DFT (r2SCAN) predicts that rhombohedral N$_{2}$ScZr (R$\bar{3}$m, no. 166) (spin-orbit: if heavy) has a phonon-limited resistivity at 300 K along the most conductive direction (r2SCAN, with any spin-orbit correction) of 13.16 μΩ cm, a r2SCAN electrical resistivity anisotropy ratio (max/min, including any SOC correction) of 1.07, a phonon-limited resistivity at 77 K from the Ziman formula (r2SCAN, including any spin-orbit correction) of 0.74 μΩ cm, a r2SCAN phonon-limited temperature coefficient of resistivity α at 300 K with any correction for spin-orbit coupling of 0.475 % per K, a Drude relaxation time at 300 K (r2SCAN, with any spin-orbit correction) of 8.5 fs and a plasma energy ħω_p calculated with r2SCAN, including any SOC shift of 6.55 eV.
r2SCAN+rVV10 gives Ca3AlSb3 (Pnma) a calculated Kane energy at the minimum direct band gap of 0.00 eV.
G0W0 with spin-orbit coupling predicts that rutile SnO2 (P42/mnm) has a calculated E$_{gap}$ of 3.32 eV. In the lab, it shows a band gap of 3.6 eV (300 K, optical).
DFT (r2SCAN) gives the (310) surface of CuNi2O4 (Fd-3m) a work function φ of 5.73 eV.